How well do first-principles methods describe Mg2(BO3)F (Pnma)?

Volume: calculated: DFT (PBEsol) 9.76 Å³/atom; PBE0 9.73 Å³/atom; r2SCAN meta-GGA 9.69 Å³/atom; r2SCAN+rVV10 9.61 Å³/atom | lab: 9.69 Å³/atom (diffraction)